DFT results

Q: What does DFT-PBEsol give for Ge3 Si2 Sn1 [Cmc21]?
A: The formation energy is 0.0 eV per atom.

Q: What does DFT-PBEsol give for the (10-10) surface of N3 Nb1 Ti2 [P-3m1] (10.4 Å thin film)?
A: The theoretical band gap is 0.0 eV.

Task: estimate the SevenNet-l3i5 (machine-learned potential) result for Al-site In in Al1 C1 Hf1 Ta1 [P-3m1] (substituted fraction x = 1/8).
Answer: substitution energy 0.2 eV

Task: estimate the DFT-r2SCAN result for Sn-site Al in Si2 Sn1 [I-4m2] (substituted fraction x = 1/10).
Answer: lattice constant a 4.084 Å, lattice constant c 17.50 Å, mean distance from the doped site to its 4 nearest neighbours 2.449 Å and change in volume per atom -1.163 %

Task: estimate the DFT-r2SCAN result for Al1 Ga2 P4 Sb1 [C2].
Answer: lattice constant a 8.888 Å, lattice constant b 9.950 Å, lattice constant c 3.868 Å, density 4.001 g/cm³, mean distance to the nearest neighbour 2.384 Å and mean distance from Sb to its 4 nearest neighbours 2.635 Å

Q: What does DFT-PBE give for an ultrathin sheet of Ge1 Sb2 Se4 [R3m] (2 layers thick) (remark: doubtful)?
A: The work function is 5.8 eV.

Task: estimate the DFT-r2SCAN result for N-site O (site 2 of 3) in Al5 Ga1 N6 [P31m] (substituted fraction x = 1/18).
Answer: theoretical widest gap near the Fermi level 3.037 eV and theoretical gap between filled and empty levels 0.543 eV

Q: What does DFT-PBE give for the (11-20) surface of Cd1 In1 O4 Sc1 [R3m] (8.7 Å thin film)?
A: The ionization energy is 5.5 eV.

Task: estimate the PBE+D3(BJ) result for Mg-site Zn in antifluorite magnesium germanide [Fm-3m] (substituted fraction x = 1/16) (remark: doubtful).
Answer: substitution energy 0.7 eV

Q: What does HSE06@PBE give for the (100) surface of Ag1 Li2 Sb1 [Cmcm] (4.0 Å thin film) (remark: doubtful: the step to a band edge, which was taken from another method's bands, may not hold here)?
A: The theoretical band gap is 0.6 eV.

Q: What does DFT-PBEsol give for Hf1 O8 Ti1 Zr2 [Fmm2] (remark: doubtful: it relaxed to a cell whose proportions differ from the given one's by over 8%)?
A: The theoretical widest gap near the Fermi level is 3.467 eV and the theoretical gap between filled and empty levels is 3.467 eV.

Task: estimate the revPBE+D3(BJ) result for the (11-20) surface of InGaN2 [P3m1] (8.4 Å film).
Answer: ionization energy 5.2 eV

Task: estimate the revPBE result for As1 Nb1 P1 Ta1 [Imm2].
Answer: density of states within about 0.2 eV of the Fermi level 0.138 states/eV per atom

Task: estimate the DFT-PBEsol result for Mg4AsBrCl4 [Amm2].
Answer: volume 25 Å³ per atom

Task: estimate the HSE03 result for an ultrathin sheet of I6 Pb1 Sn1 [R3] (1L).
Answer: ionization energy 6.6 eV

Task: estimate the DFT-r2SCAN result for Au1 La1 [Cmcm].
Answer: lattice constant a 3.985 Å, lattice constant b 11.53 Å, lattice constant c 4.817 Å, density 10.08 g/cm³, mean distance to the nearest neighbour 3.158 Å and shortest distance between two atoms 3.142 Å
As measured, it has a = 3.95, b = 11.2, c = 4.78 Å (on the paper's own axes).